Calculated properties

DFT (PBEsol) run on Ta₁₆Cu₂Au₂AlGa₃ (I422) finished: near-Fermi-level density of states (DOS, window half-width ≈ 0.4 eV) = 0.674 states/eV per atom
BEEF-vdW run on Ru₅Sn₂Si (Fmmm), in the unit cell of Fe₅Sn₂Si finished: near-Fermi-level density of states (DOS, window half-width ≈ 0.4 eV) = 0.777 states/eV per atom
DFT (PBEsol) run on Ti₅TaRu₆ (Cmmm), ε_biax = -2% in the (100) plane finished: near-Fermi-level density of states (DOS, window half-width ≈ 0.4 eV) = 0.473 states/eV per atom, E_strain = 16.91 meV/atom, average in-plane stress (σxx + σyy)/2 (tensile > 0) = -9.367 GPa
DFT (r2SCAN) run on Pd₉CuSn₂ (P4/mmm), uniaxial [110] strain of -2% finished: near-Fermi-level density of states (DOS, window half-width ≈ 0.4 eV) = 0.751 states/eV per atom, E_strain = 2.321 meV/atom, stress along the uniaxial loading direction (positive for tension) = -2.662 GPa
DFT (r2SCAN) run on Fe₈Al₃ (R3̄m), ferromagnetic configuration finished: near-Fermi-level density of states (DOS, window half-width ≈ 0.4 eV) = 0.622 states/eV per atom, spin polarization ratio near the Fermi energy = -43.56 %, largest on-site spin moment = 2.595 Bohr magnetons
DFT (LDA) run on CuMoO4 (C2/c) finished: near-Fermi-level density of states (DOS, window half-width ≈ 0.4 eV) = 0.560 states/eV per atom, spin polarization ratio near the Fermi energy = -23.94 %, largest on-site spin moment = 0.388 Bohr magnetons
DFT (LDA) run on ordered Sn₀.₃₇₅Si₀.₆₂₅C (P3m1), pressure: 1 GPa finished: near-Fermi-level density of states (DOS, window half-width ≈ 0.4 eV) = 0.185 states/eV per atom
DFT (r2SCAN) run on Cr₃NbHf₂N₆ (P3m1) finished: near-Fermi-level density of states (DOS, window half-width ≈ 0.4 eV) = 0.278 states/eV per atom, spin polarization ratio near the Fermi energy = -0.39 %, largest on-site spin moment = 2.790 Bohr magnetons
MN15-L run on TiV₃Cr₈ (P4̄m2) finished: near-Fermi-level density of states (DOS, window half-width ≈ 0.4 eV) = 0.915 states/eV per atom
TASK run on Zr3Pd2Ni2Bi2As2 (Pm), on the lattice of Zr3Pd2Ni2Bi2Sb2 (remark: doubtful: a control may not isolate what it is meant to, or may not be quite as described) finished: near-Fermi-level density of states (DOS, window half-width ≈ 0.4 eV) = 0.406 states/eV per atom
HISS run on Pd₃Zn₈ (C2/m) finished: near-Fermi-level density of states (DOS, window half-width ≈ 0.4 eV) = 0.209 states/eV per atom
DFT (r2SCAN) run on YAu₃As₂ (C2/m) finished: near-Fermi-level density of states (DOS, window half-width ≈ 0.4 eV) = 0.184 states/eV per atom
WC run on AgCuHgGeSe₄ (Ama2), ε = +2.4% along [100], all other strain components zero finished: near-Fermi-level density of states (DOS, window half-width ≈ 0.4 eV) = 0.437 states/eV per atom
DFT (PBEsol) run on HfMn₂Cu₃ (P4/mmm), in the unit cell of HfMn₂Zn₃ finished: near-Fermi-level density of states (DOS, window half-width ≈ 0.4 eV) = 0.947 states/eV per atom, largest on-site spin moment = 3.585 Bohr magnetons
DFT (PBEsol) run on Mn₂NiAu₃ (Cmmm) finished: near-Fermi-level density of states (DOS, window half-width ≈ 0.4 eV) = 0.600 states/eV per atom, largest on-site spin moment = 3.773 Bohr magnetons
rev-vdW-DF2 run on Ta₂WMoSe₈ (P6̄m2), ε = +1.6% along [112̄0], all other strain components zero finished: near-Fermi-level density of states (DOS, window half-width ≈ 0.4 eV) = 0.383 states/eV per atom, E_strain = 2.594 meV/atom, stress along the uniaxial loading direction (positive for tension) = 2.524 GPa
DFT (PBEsol) run on Zn₂AgS₄ (Fd3̄m), in the unit cell of Co₂AgS₄ finished: near-Fermi-level density of states (DOS, window half-width ≈ 0.4 eV) = 0.650 states/eV per atom
DFT (r2SCAN) run on Ag₄Sn₃Se₈ (R3̄m), -2.4% (112̄0) biaxial strain, out-of-plane dimension fixed finished: near-Fermi-level density of states (DOS, window half-width ≈ 0.4 eV) = 0.243 states/eV per atom, E_strain = 12.97 meV/atom, average in-plane stress (σxx + σyy)/2 (tensile > 0) = -3.649 GPa
DFT (PBEsol) run on Fe₂Pt₂Pd₅ (C2/m), NM calculation finished: near-Fermi-level density of states (DOS, window half-width ≈ 0.4 eV) = 1.867 states/eV per atom, relative energy vs. the run started from ferromagnetic order = 978.8 meV per Fe atom
DFT (r2SCAN) run on Sr2CuFeO3Se (P4/nmm) finished: near-Fermi-level density of states (DOS, window half-width ≈ 0.4 eV) = 0.155 states/eV per atom, spin polarization ratio near the Fermi energy = -32.00 %, largest on-site spin moment = 3.973 Bohr magnetons [lab value: ordered moment 4.07 μB (for Fe, 1.5 K, neutron powder diffraction)]
DFT (PBEsol) run on Nb3Fe2Ni (I4/mmm) finished: near-Fermi-level density of states (DOS, window half-width ≈ 0.4 eV) = 1.131 states/eV per atom, spin polarization ratio near the Fermi energy = 24.67 %, largest on-site spin moment = 1.183 Bohr magnetons
DFT (PBEsol) run on PbSi₅ (Fmm2), pressure: 1 GPa finished: near-Fermi-level density of states (DOS, window half-width ≈ 0.4 eV) = 0.134 states/eV per atom
HSE06+D3(BJ) run on ZrTaNbMoS₈ (Pmm2) finished: near-Fermi-level density of states (DOS, window half-width ≈ 0.4 eV) = 0.202 states/eV per atom, spin polarization ratio near the Fermi energy = 29.91 %, largest on-site spin moment = 0.444 Bohr magnetons
DFT (PBEsol) run on MnFe₁₁Ir₄ (Pm3̄m), ε_biax = -0.8% in the (001) plane finished: near-Fermi-level density of states (DOS, window half-width ≈ 0.4 eV) = 1.020 states/eV per atom, spin polarization ratio near the Fermi energy = 7.39 %, largest on-site spin moment = 2.554 Bohr magnetons, E_strain = 1.435 meV/atom, average in-plane stress (σxx + σyy)/2 (tensile > 0) = -2.038 GPa
hybrid DFT (HSE06) run on VCrP (P3̄1m) finished: near-Fermi-level density of states (DOS, window half-width ≈ 0.4 eV) = 0.356 states/eV per atom
optB88-vdW run on Ni2GeS4 (Fd-3m), +3% biaxial strain in the (001) plane finished: near-Fermi-level density of states (DOS, window half-width ≈ 0.4 eV) = 0.693 states/eV per atom
hybrid DFT (HSE06) run on Zr₄HfCrN₆ (C2/m) finished: near-Fermi-level density of states (DOS, window half-width ≈ 0.4 eV) = 0.222 states/eV per atom, spin polarization ratio near the Fermi energy = -19.63 %, largest on-site spin moment = 2.056 Bohr magnetons
DFT (r2SCAN) run on Nb₄SnC₃ (P6₃/mmc) finished: near-Fermi-level density of states (DOS, window half-width ≈ 0.4 eV) = 0.403 states/eV per atom
BEEF-vdW run on IrMn (P4/mmm), shear strain of +1.2% between the [110] and [001] directions finished: near-Fermi-level density of states (DOS, window half-width ≈ 0.4 eV) = 1.097 states/eV per atom, largest on-site spin moment = 2.580 Bohr magnetons, E_strain = 1.117 meV/atom, shear stress component = 2.201 GPa
DFT (PBEsol) run on Mn₃Co₄Al (Cmcm) finished: near-Fermi-level density of states (DOS, window half-width ≈ 0.4 eV) = 0.668 states/eV per atom, spin polarization ratio near the Fermi energy = 71.32 %, largest on-site spin moment = 2.721 Bohr magnetons, ΔE relative to the I4/mmm configuration = -1.183 meV/atom
DFT (PBEsol) run on Mn₃Se₄ (Fd3̄m) (remark: not the ground state; doubtful: two programs disagree under PBEsol) finished: near-Fermi-level density of states (DOS, window half-width ≈ 0.4 eV) = 0.873 states/eV per atom
DFT (r2SCAN) run on MoMnAs (P4̄3m) finished: near-Fermi-level density of states (DOS, window half-width ≈ 0.4 eV) = 0.397 states/eV per atom, ΔE relative to the F4̄3m configuration = 278.2 meV/atom